{"compound": "rhombohedral elemental antimony", "method": "DFT (LDA)", "remark": "doubtful", "electronic density of states near the Fermi level (within about 0.4 eV) [states/eV per atom]": 0.204}
{"compound": "trigonal Cd2MgO6Zn3", "space_group": "P31m", "method": "r2SCAN+D4", "Voigt–Reuss–Hill shear modulus [GPa]": 31.19, "Young's modulus (Voigt–Reuss–Hill average) [GPa]": 86.63, "highest Γ-point phonon frequency of the simulation cell [cm-1]": 592.7, "ν (Hill average)": 0.389, "polycrystalline longitudinal elastic wave velocity vl [km/s]": 5.465, "transverse sound velocity vt of the polycrystalline aggregate [km/s]": 2.331}
{"compound": "monoclinic Hg3S2Se", "space_group": "Cm", "method": "hybrid DFT (HSE06)", "calculated electronic band gap [eV]": 0.16}
{"compound": "HfTiO4", "space_group": "P2/c", "system": "(001) surface, 5.1 Å film", "method": "HSEsol", "ionization potential (IP) [eV]": 7.18}
{"compound": "SnGeSi6O16", "space_group": "C2/m", "method": "DFT (LDA)", "conduction-band effective mass [m0]": 0.45}
{"compound": "rhombohedral KO3RbSn2", "space_group": "R-3m", "method": "MACE-MPA-0 (machine-learned potential)", "formation enthalpy [eV atom⁻¹]": -1.55}
{"compound": "Ta2RuCo", "space_group": "P4/mmm", "system": "(110) surface, 6.4 Å film", "method": "DFT (PBEsol)", "remark": "not the ground state", "work function [eV]": 4.57}
{"compound": "orthorhombic ordered W0.25Mo0.75Te2", "space_group": "Imm2", "method": "rVV10", "a [Å]": 3.599, "unit-cell parameter b [Å]": 28.45, "c-axis lattice parameter [Å]": 6.233}
{"compound": "VPtNi", "space_group": "Imm2", "system": "(100) surface, 4.0 Å film", "method": "DFT (PBEsol)", "surface energy σ [J/m^2]": 2.74}
{"compound": "cubic Ge3N4 (germanium(IV) nitride)", "space_group": "I-43d", "method": "DFT (PBEsol)", "one-third of the trace of the high-frequency dielectric tensor": 5.821}
{"compound": "Mo3SSe3Te2", "system": "neutral molybdenum vacancy defect (v_Mo) (next to 2 S, 2 Se and 2 Te) in a sheet, 27 atoms per supercell", "method": "DFT (PBEsol)", "remark": "doubtful: the k-points may have missed a band edge, or a crossing of bands", "electron affinity (EA) [eV]": 4.90}
{"compound": "(11-20)-oriented rhombohedral ordered Sc0.5In0.5N surface", "space_group": "R-3m", "system": "thickness t = 8.2 Å", "method": "DFT (LDA)", "remark": "doubtful: the gap is so narrow that the bands may be crossed or inverted", "calculated lowest direct bandgap [eV]": 0.049}
{"compound": "(001)-oriented FeB-type manganese monoboride surface", "system": "thickness t = 4.1 Å", "method": "DFT (PBE)", "remark": "doubtful", "nearest-neighbor distance averaged over all atoms [Å]": 1.884, "separation of the film's two opposite outermost atomic planes [Å]": 2.956, "closest atom–atom distance [Å]": 1.658}
{"compound": "6H-perovskite Ba3NaO9Ru2", "method": "DFT (PBE)", "remark": "not the ground state", "maximum local spin moment [μ_B]": 1.128}
{"compound": "TaB", "space_group": "Fm-3m", "system": "(110) surface, 11.4 Å film", "method": "DFT (PBE)", "surface energy σ [J/m^2]": 4.11}
{"compound": "sulvanite-type copper tantalum selenide", "space_group": "P-43m", "method": "PET-OMat-S (machine-learned potential)", "formation enthalpy [eV atom⁻¹]": -0.52}
{"compound": "cubic Cs2PtI6 (cesium hexaiodoplatinate)", "space_group": "Fm-3m", "system": "gallium dopant on a platinum site (Ga_Pt), substituted fraction x = 1/4", "method": "DFT (LDA)", "remark": "doubtful: it includes the strain energy of another functional's geometry", "substitution energy E_sub [eV]": -0.35}
{"compound": "tetragonal ordered Hf0.25Ti0.75O2", "space_group": "I-42m", "method": "DFT (PBEsol)", "remark": "doubtful: the cell and its end members may not have kept one structure", "alloy formation enthalpy from the P42/nmc parent compounds HfO2 and TiO2 [meV/atom]": -9.887}
{"compound": "TaRhS4", "system": "sheet", "method": "DFT (PBE)", "formation enthalpy [eV atom⁻¹]": -0.80}
{"compound": "(001)-oriented tetragonal C3Hf2Ta surface", "space_group": "I4/mmm", "system": "thickness t = 13.6 Å", "method": "DFT (PBEsol)", "work function [eV]": 3.43}
{"compound": "periclase (magnesia)", "system": "neutral magnesium vacancy defect (v_Mg), 54 atoms per supercell", "method": "DFT (PBE)", "total spin moment per cell [μ_B]": 1.999, "maximum local spin moment [μ_B]": 0.176}
{"compound": "hexagonal AsMnRh", "space_group": "P-62m", "method": "DFT (PBEsol)", "electronic density of states near the Fermi level (within about 0.4 eV) [states/eV per atom]": 0.522, "spin polarization near the Fermi level [%]": -53.29, "maximum local spin moment [μ_B]": 3.247, "experiment": "ordered moment 3.55 μB (for Mn, roughly, at 6 K, by neutron diffraction)"}
{"compound": "orthorhombic ordered Hf0.25Zr0.75O2", "space_group": "Amm2", "system": "neutral oxygen vacancy defect (v_O) (site 3 of 6), 24 atoms per supercell", "method": "DFT (PBE)", "largest displacement magnitude among host-lattice atoms [Å]": 0.096}
{"compound": "trigonal ordered Mg0.125Cd0.375Zn0.5Se", "space_group": "P3m1", "method": "revPBE+D3(BJ)", "direction-averaged hole mass mh (harmonic mean) [m0]": 0.273}